formula & symmetry & case & measured & method & result \\
\hline
24R-SiC & - & +1.5% biaxial strain in the (0001) plane & unstrained SiC (24-layer polytype, R3m): band gap = 2.73 eV (optical) & GFN1-xTB (tight binding) & calculated E_g 2.06 eV \\
Co9 La1 Si4 & I4/mcm & - & - & DFT-PBE & atomic volume 12.4 Å^3/atom \\